Simulation summary

| crystal | space group | system | functional | remark | result | measured |
|---|---|---|---|---|---|---|
| Co₄LiIn₃ | P4/mmm | - | PET-OMat-S (machine-learned potential) | - | shear modulus (Hill average) 36.64 GPa; Young's modulus (Hill average) 98.56 GPa; elastic constant C11 119.2 GPa; elastic constant C12 102.7 GPa; elastic constant C13 86.45 GPa; elastic constant C33 169.4 GPa | - |
| ordered RbTa₀.₅Nb₀.₅O₃ | Imm2 | - | HSE06 | - | electron effective mass 0.56 m_e | - |
| Ge₆Si₃C | R3m | biaxial ε_∥ = +2.4%, (0001) plane | r²SCAN | - | strain normal to the (0001) plane -0.811 % | - |
| La₃Co₂NiSn₃ | P6̄2m | - | MACE-MPA-0 (machine-learned potential) | without LO-TO splitting | highest zone-center phonon 166 cm-1 | - |
| C₃₄H₁₆ | P2₁/c | - | rVV10 | - | volume 9 Å³/atom | volume = 9.23 Å³/atom (100 K, diffraction) |
| ZrIrNiSn | R3m | +1.2% strain applied along the [112̄0] axis | r²SCAN | doubtful | volume 17 Å³/atom | - |
| Cu2CdSnS2Se2 | Fmm2 | - | HSE06 | - | volume 23 Å³/atom | - |
| ScCr₂Ge₂ | I4/mmm | biaxial ε_∥ = -1%, (001) plane | HSE06 | - | magnetic moment 0.0 μB/atom | - |
| ordered Al₀.₈Ga₀.₂As | I4̄ | - | PBEsol | - | formation energy -0.4 eV/atom | - |
| PdNb₂S₆ | C2/m | - | mTASK | - | density of states within about 0.2 eV of the Fermi level 0.084 states/eV per atom | - |
| Cu3Au-type TiIr₃ | - | 2 GPa | TPSS | - | density of states within about 0.2 eV of the Fermi level 0.680 states/eV per atom; mean Fermi velocity 4.768 10⁵ m/s | - |
| C₈H₄N₂S₂ | P2₁/c | 2 GPa | LDA | doubtful | electron effective mass 4.43 m_e | - |
| C₂H₄N₂NiSe₄ | P2₁/c | - | rVV10 | - | volume 17 Å³/atom | - |
| body-centered cubic Ar | - | - | HSE06+D3 | doubtful: two programs disagree under rVV10 | lattice constant a 4.408 Å; mean distance to the nearest neighbour 3.817 Å; shortest distance from Ar to its first shell of neighbours 3.817 Å; longest distance from Ar to its first shell of neighbours 3.817 Å | - |
| Hf₈Ru₃Zn | P4/mmm | - | MACE-MPA-0 (machine-learned potential) | - | lowest optical phonon at the zone centre (negative if imaginary) 29.26 cm⁻¹ | - |
| CaOF | C2/m | - | PBEsol+D3(BJ)-ATM | without LO-TO splitting | highest zone-center phonon 907 cm-1 | - |
| Cu₃Al₅ | C2/m | - | r²SCAN | - | mean distance from the Cu site to its 12 nearest neighbours 2.660 Å | - |
| Sb2RuFeO6 | Cm | - | PBEsol | - | magnetic moment 0.5 μB/atom | - |
| Ti₂Ru₈Zn₃InGa₂ | I4/mmm | - | mBEEF | - | density of states within about 0.4 eV of the Fermi level 0.977 states/eV per atom | - |
| C15 YCo₂ | - | - | r²SCAN | without LO-TO splitting | highest zone-center phonon 245 cm-1 | - |
| Zr2PtS6 | P-31m | - | rev-vdW-DF2 | - | median energy of the optical transitions 2.947 eV | - |
| ordered Zr₀.₅Ti₀.₅TaN₂ | Pmm2 | biaxial ε_∥ = -2%, (001) plane | r²SCAN | - | longest distance from Ti to its first shell of neighbours 2.248 Å; strain normal to the (001) plane 1.204 % | - |
| Mn₂S₃ | R3̄c | 4.5 GPa | PBEsol | - | change in volume -4.125 % | - |
| Ga₂Au₂Sn | P3m1 | - | PET-MAD-S 1.6 (machine-learned potential) | - | elastic constant C44 4.04 GPa; Poisson's ratio (Hill average) 0.471; longitudinal speed of sound in a polycrystal 2.821 km/s; transverse speed of sound in a polycrystal 0.656 km/s; elastic Debye temperature 80.45 K | - |
| BeO₂ | Pa3̄ | - | r²SCAN | - | formation energy -1.6 eV/atom | - |
| ordered Ta₀.₅Nb₀.₅C | P6̄m2 | - | MS0 | - | density of states within about 0.2 eV of the Fermi level 0.372 states/eV per atom | - |
| TiNb₂Ru₄Al | R3̄m | R3̄m-type order, 50% pairs of dissimilar atoms | SevenNet-l3i5 (machine-learned potential) | - | formation energy -0.5 eV/atom | - |
| C10H5F5Fe | P21/m | at 3 GPa | rev-vdW-DF2 | - | theoretical smallest direct gap 2.794 eV | - |
| Cu₂NiSn | P4/mmm | -3% strain applied along the [110] axis | rMS-RPBEl | doubtful | energy relative to the unstrained cell 8.483 meV/atom | - |
| LaCoGa₂ | Cmcm | - | PBEsol | - | formation energy -0.5 eV/atom | - |
| NiAg2CuIn2 | P3m1 | - | revTPSS | - | density of states within about 0.2 eV of the Fermi level 0.327 states/eV per atom | - |
| La2CuP2O | C2/m | - | PBEsol | - | volume 19 Å³/atom | - |